DFT results

Formula & Symmetry & Theory & Cell volume per atom [Å3/atom] & measured \\
\hline
rock salt cesium fluoride & Fm-3m & LDA & 24.5 & volume = 27.11 Å³/atom (diffraction) \\
SrSi2 & P-3m1 & PBE & 23.7 & SrSi2 (P4132): volume = 23.26 Å³/atom (diffraction) \\
titanium diantimonide & I4/mcm & vdW-DF2 & 25.0 & volume = 21.51 Å³/atom (293 K, diffraction) \\
CaMg$_3$O$_4$ & Pm-3m & PBE & 11.0 & - \\